{"compound": "Al3AsPSb", "space_group": "P3m1", "method": "r2SCAN", "lowest optical phonon at the zone centre (negative if imaginary) [cm⁻¹]": 41.90}
{"compound": "BaLi2Sb2Sr", "space_group": "P-3m1", "method": "WC", "hole mass (harmonic mean over directions) [m_e]": 0.183}
{"compound": "Al6HfV", "space_group": "P4/mmm", "method": "HSE06", "volume [Å³/atom]": 15.8}
{"compound": "La4Ga4SeS", "space_group": "C2/m", "method": "HISS+SOC", "calculated band gap [eV]": 0.00}
{"compound": "MoPt2W", "space_group": "I4/mmm", "method": "r2SCAN", "phonon-limited resistivity at 300 K [μΩ cm]": 29.3}
{"compound": "As2Se3", "space_group": "C2/m", "system": "-3% uniaxial strain along [100]", "method": "PET-OMat-S+D3(BJ) (machine-learned potential)", "energy relative to the unstrained cell [meV/atom]": 3.063, "uniaxial stress, positive in tension [GPa]": -1.498}
{"compound": "AsBi3Ga3In", "space_group": "Amm2", "method": "r2SCAN", "density [g/cm³]": 6.849, "mean distance to the nearest neighbour [Å]": 2.631, "lattice constant a [Å]": 4.450, "lattice constant b [Å]": 8.885, "lattice constant c [Å]": 12.58, "mean distance from the Ga site to its 4 nearest neighbours [Å]": 2.700}
{"compound": "Ba2MnZn2P2O2", "space_group": "I4/mmm", "method": "r2SCAN", "lowest optical phonon at the zone centre (negative if imaginary) [cm⁻¹]": 68.27}
{"compound": "Au2NiSi", "space_group": "I-4m2", "method": "PBEsol", "formation energy [eV/atom]": 0.02}
{"compound": "Au2MoPt2", "space_group": "P-3m1", "method": "PBEsol", "lowest optical phonon at the zone centre (negative if imaginary) [cm⁻¹]": 33.21}
{"compound": "Mg2O10TiZr3", "space_group": "Cm", "method": "PBEsol", "calculated band gap [eV]": 3.39}
{"compound": "AgO2Sr", "space_group": "P4/mmm", "method": "PBEsol", "formation energy [eV/atom]": -1.55}
{"compound": "Ga2MgN4Sn", "space_group": "I-42m", "method": "LDA", "calculated smallest direct gap [eV]": 1.516}
{"compound": "B11 AuTi", "space_group": "P4/nmm", "method": "rSCAN", "calculated band gap [eV]": 0.00}
{"compound": "PdGa", "space_group": "Pnma", "method": "HSE06", "lowest optical phonon at the zone centre (negative if imaginary) [cm⁻¹]": 60.39}
{"compound": "Ga3AlNAs3", "space_group": "P3m1", "method": "GFN1-xTB (tight binding)", "lowest optical phonon at the zone centre (negative if imaginary) [cm⁻¹]": 35.51}
{"compound": "VZn5", "space_group": "Cmmm", "method": "PBEsol", "density of states within about 0.2 eV of the Fermi level [states/eV per atom]": 0.450, "shear modulus (Hill average) [GPa]": 59.90, "Young's modulus (Hill average) [GPa]": 153.7, "Poisson's ratio (Hill average)": 0.283, "longitudinal speed of sound in a polycrystal [km/s]": 5.068, "transverse speed of sound in a polycrystal [km/s]": 2.786}
{"compound": "AsIn6NP4", "space_group": "R3", "method": "PBEsol", "remark": "without LO-TO splitting", "highest zone-center phonon frequency [cm-1]": 455}
{"compound": "Al4InSb5", "space_group": "I-4", "method": "TASK", "calculated band gap [eV]": 2.07}
{"compound": "tetragonal perovskite monostrontium ruthenate", "space_group": "I4/mcm", "system": "-0.5% (110) biaxial strain", "method": "LDA", "density of states within about 0.2 eV of the Fermi level [states/eV per atom]": 0.699, "spin polarisation near the Fermi level [%]": -9.81, "largest spin moment on one atom [μB]": 0.874, "expt.": "unstrained SrRuO3 (Pnma): ordered moment 1.4 μB (for Ru, neutron powder diffraction)"}
{"compound": "LaMn2Sb2", "space_group": "P-3m1", "method": "HSE06", "formation energy [eV/atom]": -0.73}
{"compound": "Cd2InNaSe4", "space_group": "I-42m", "method": "HLE16", "mean electron effective mass [m_e]": 0.27}
{"compound": "C2NbV", "space_group": "P-6m2", "method": "r2SCAN+SOC", "volume [Å³/atom]": 11.9}
{"compound": "delafossite CuLaO2", "space_group": "R-3m", "method": "revPBE0", "lowest optical phonon at the zone centre (negative if imaginary) [cm⁻¹]": 112.5}
{"compound": "BiSe4Tl3", "space_group": "I4/mmm", "method": "PBEsol+D3(BJ)", "volume [Å³/atom]": 25.9}
{"compound": "BeCuSn2As4", "space_group": "I-42m", "method": "PBEsol", "remark": "without LO-TO splitting", "highest zone-center phonon frequency [cm-1]": 499}
{"compound": "CaClI", "space_group": "C2/m", "system": "uniaxial [001] strain of +3%, laterally clamped", "method": "GW (G0W0@HSE06)", "calculated band gap [eV]": 6.63}
{"compound": "seleninyl difluoride", "space_group": "Pca21", "system": "at 8 GPa", "method": "r2SCAN+D3(BJ)", "longest distance from F to its first shell of neighbours [Å]": 1.752, "change in volume [%]": -21.31}
{"compound": "tantalum(II) oxide", "space_group": "P4/nmm", "method": "PBEsol", "lowest optical phonon at the zone centre (negative if imaginary) [cm⁻¹]": -181.4}
{"compound": "BiSiTa", "space_group": "P4/nmm", "method": "MS2", "calculated band gap [eV]": 0.00}
{"compound": "CdMgSe3Zn", "space_group": "R3m", "method": "SevenNet-l3i5+D3(BJ) (machine-learned potential)", "lowest optical phonon at the zone centre (negative if imaginary) [cm⁻¹]": 29.95}
{"compound": "chalcopyrite AgAlSe2", "space_group": "I-42d", "system": "at 1.5 GPa", "method": "PBEsol", "lowest optical phonon at the zone centre (negative if imaginary) [cm⁻¹]": 17.04}